First-principles data

Task: estimate the PBE+D3(BJ) result for LiAsBr4 in R-3m, no. 166.
Answer: average volume per atom 24.0 Å^3/atom

Task: estimate the SevenNet-l3i5 (machine-learned potential) result for ordered PbZr0.5Ti0.5O3 in P4mm, no. 99 (under biaxial strain of +1.6% in the (001) plane).
Answer: strain energy per atom 2.144 meV per atom and half-trace of the in-plane stress tensor (compression negative) 1.668 GPa

Task: estimate the PBE+D3(BJ) result for VSeTe in P-6m2 (P-6m2 order with 5% unlike pairs).
Answer: heat of formation -0.47 eV atom⁻¹

Task: estimate the rigid-ion Morse (force field) result for ordered Ba0.5Sr0.5TiO3 in R3m, no. 160 (under biaxial strain of +1% in the (0001) plane) (remark: doubtful).
Answer: average volume per atom 12.7 Å^3/atom

Q: What does PBE give for ordered CsBa1.5Sr1.5 in R3m, no. 160 (-1% [0001] uniaxial strain)?
A: The average transverse strain is 0.092 %.

In the lab, MgH2 (P42/mnm) shows a volume of 10.27 Å³/atom (diffraction).
Task: estimate the PET-OMat-S (machine-learned potential) result for gamma-MgH2 in Pbcn (started as Pca21).
Answer: average volume per atom 10.0 Å^3/atom

Q: What does HSE06 give for a freestanding sheet of tin selenide (SnSe)?
A: The electron affinity is 3.21 eV.

In experiments on unstrained TiSe2 (1T, normal state (1x1x1), P-3m1), the band gap is 0.08 eV (300 K, ARPES).
Task: estimate the r2SCAN result for 1T-titanium diselenide (under biaxial strain of +3% in the (0001) plane, other dimensions fixed).
Answer: calculated bandgap 0.00 eV

Q: What does PBE give for δ3-molybdenum mononitride (under biaxial strain of -2.4% in the (0001) plane)?
A: The (0001) out-of-plane strain is 1.499 %.

Q: What does PBE+U give for TiGd2O2S3 in Pbam, no. 55?
A: The largest atomic spin magnetic moment is 6.850 μB.

Q: What does MACE-MPA-0 (machine-learned potential) give for Sn3C2Ge in P3m1?
A: The heat of formation is 0.63 eV atom⁻¹.

Experiment gives TiO2 (P42/mnm) a volume of 10.39 Å³/atom (300 K, diffraction).
Q: What does optB88-vdW give for bronze-phase titanium dioxide?
A: The average volume per atom is 12.1 Å^3/atom.

Task: estimate the HSE06@PBE result for a sheet of MoS2.
Answer: calculated bandgap 2.18 eV

Measurements on Sn (Fd-3m) find a C11 of 69 GPa (semiconducting form), a C12 of 29.3 GPa (gray tin) and a C44 of 36.2 GPa (gray tin, 300 K). Measurements on Sn (I41/amd) find a shear modulus of 18 GPa (cast). Measurements on Sn (β, I41/amd) find a Young's modulus of 49.9 GPa (293 K).
Task: estimate the PBE result for gray tin (tin).
Answer: DOS within ~0.2 eV of EF 0.077 states/eV per atom, Voigt–Reuss–Hill shear modulus 21.10 GPa, modulus of elasticity (Hill average) 53.11 GPa, stiffness matrix element C11 56.44 GPa, stiffness matrix element C12 26.81 GPa and stiffness matrix element C44 26.74 GPa

Q: What does GFN1-xTB (tight binding) give for SnSi2Ge3 in P3m1, no. 156 (+2.4% axial strain along [1-100] at fixed cross-section)?
A: The strain energy per atom is 4.774 meV per atom and the uniaxial stress (+ tensile, − compressive) is 2.505 GPa.

Task: estimate the PBE result for Zr3NbTi4Si8 in Pmm2 (+2.4% biaxial strain in the (010) plane).
Answer: calculated bandgap 0.00 eV

Q: What does PET-OMat-S (machine-learned potential) give for MoHf in Pm-3m, no. 221?
A: The average volume per atom is 18.3 Å^3/atom.

Task: estimate the HSE06@PBE result for a freestanding sheet of Hf3S4Se2 (-0.75% in-plane biaxial strain).
Answer: calculated lowest direct bandgap 1.932 eV

Task: estimate the PBEsol result for InY2N3 in Immm, no. 71 (remark: doubtful).
Answer: mh* (harmonic average over directions) 0.618 mₑ

Q: What does LDA give for Nb3Ta2C2N3 in Amm2, no. 38 (under biaxial strain of +1% in the (001) plane)?
A: The average volume per atom is 10.9 Å^3/atom.

Q: What does MACE-MPA-0 (machine-learned potential) give for FeTiSr2O6 in Fm-3m, no. 225?
A: The aggregate compressional wave velocity VP is 6.580 km s⁻¹, the transverse sound velocity vt of the polycrystalline aggregate is 3.634 km s⁻¹ and the Debye characteristic temperature from elastic data is 520.8 K.

Q: What does PBE+D3(BJ) give for NiPtSe2 in R3m, no. 160?
A: The ρ is 9.679 g/cm³, the mean distance to the closest neighbouring atom is 2.374 angstrom, the lattice parameter a is 3.641 angstrom, the lattice constant c is 18.46 angstrom and the average distance from the Se site to its 3 nearest neighbors is 2.374 angstrom.

Task: estimate the PBE result for a freestanding sheet of cadmium chloride (CdCl2) (remark: without LO-TO splitting).
Answer: ω_max(Γ) 227 1/cm

Q: What does PBE give for Co6MgGe3Si3 in P-6m2, no. 187 (at 1.5 GPa)?
A: The DOS within ~0.4 eV of EF is 0.528 states/eV per atom.